Simulation summary

crystal & symmetry & case & theory & result & experiment \\
\hline
monoclinic ordered Rb₀.₅Li₀.₅HBrCl & C2 & C2 configuration, 22% heteroatomic pairs & hybrid DFT (HSE06) & ρ_calc 2.524 g/cm^3; mean NN distance 1.925 angstrom; unit-cell edge length a 10.64 angstrom; lattice constant b 8.293 angstrom; c lattice constant 10.50 angstrom; β angle of the conventional unit cell 112.5 deg & - \\
hexagonal Au₅Cu & P6̄2m & - & hybrid DFT (HSE06) & computed VBM–CBM gap 0.00 eV & - \\
trigonal Cs₂LiVI₆ & P3̄m1 & [0001] axis strained by +3%, remaining dimensions unchanged & hybrid DFT (HSE06) & net magnetic moment μ 0.20 μB per atom & - \\
1T-NbSe2 & P-3m1 & -2.4% uniaxial strain along [11-20] & mBEEF & computed VBM–CBM gap 0.00 eV & unstrained NbSe2 (P63/mmc): band gap = 0 eV (a metal, no gap) \\
trigonal TiSb₂O₆F₂ & P3̄m1 & - & vdW-DF-cx & computed direct gap Eg,dir 1.548 eV & - \\
hexagonal ordered V₂In₀.₅Al₀.₅C & P6̄m2 & 3 GPa & DFT (r2SCAN) & ΔV/V0 -1.630 % & - \\
hexagonal Nb₆ZnBi₂ & P6̄2m & at the lattice parameters of Zr₆ZnBi₂ & PET-MAD-S 1.6 (machine-learned potential) & Hill-averaged shear modulus GH 22.83 GPa; Young's modulus (Voigt–Reuss–Hill average) 60.10 GPa; elastic tensor component C11 79.75 GPa; elastic tensor component C12 48.43 GPa; elastic tensor component C13 38.73 GPa; elastic tensor component C33 79.97 GPa & - \\
monoclinic W₂P₃ & C2/m & - & DFT (r2SCAN) & unit-cell edge length a 12.71 angstrom; lattice constant b 3.219 angstrom; c lattice constant 9.254 angstrom; ρ_calc 9.834 g/cm^3; mean NN distance 2.385 angstrom; β angle of the conventional unit cell 124.8 deg & - \\
Hf4PdPtNi2Si4 & Pm & - & hybrid DFT (HSE06) & unit-cell edge length a 7.237 angstrom; lattice constant b 4.179 angstrom; c lattice constant 7.240 angstrom; ρ_calc 10.02 g/cm^3; mean NN distance 2.514 angstrom; β angle of the conventional unit cell 109.5 deg & - \\
hexagonal CrN₂ & P6₃/mmc & - & hybrid DFT (HSE06) & computed direct gap Eg,dir 0.788 eV & - \\
hexagonal Ag₂Sn₃ & P6₃/mmc & - & PET-OMAD-S (machine-learned potential) & elastic tensor component C44 15.06 GPa; isotropic Poisson ratio (VRH) 0.399; polycrystalline longitudinal sound velocity 3.160 km/s; S-wave velocity of the polycrystalline material 1.293 km/s; Debye temperature derived from elastic moduli 151.8 K & - \\
orthorhombic IrAlO₄ & Pmmm & Pmmm configuration, 50% heteroatomic pairs & DFT-PBEsol & energy relative to the ordered I41md structure 57.19 meV/atom; isotropic Poisson ratio (VRH) 0.302; polycrystalline longitudinal sound velocity 7.071 km/s; S-wave velocity of the polycrystalline material 3.764 km/s; Debye temperature derived from elastic moduli 584.9 K & - \\
monoclinic La₃YAu₄Pb₄ & C2/m & - & PET-OMat-S (machine-learned potential) & formation energy per atom -0.64 eV/atom & - \\
monoclinic MgGaSiN₃ & Cc & biaxial ε∥ = -1%, (001) plane & SevenNet-l3i5 (machine-learned potential) & E(ε) − E(0) 2.685 meV/atom; mean biaxial stress (tension positive) -3.927 GPa & - \\
Sr3N2 & C2/m & +3% uniaxial strain along [100] & r2SCAN-L & computed direct gap Eg,dir 0.868 eV & - \\
A15 Mo3Ge & Pm-3n & - & MACE-MPA-0 (machine-learned potential) & formation energy per atom -0.16 eV/atom & formation enthalpy = -21 kJ/mol \\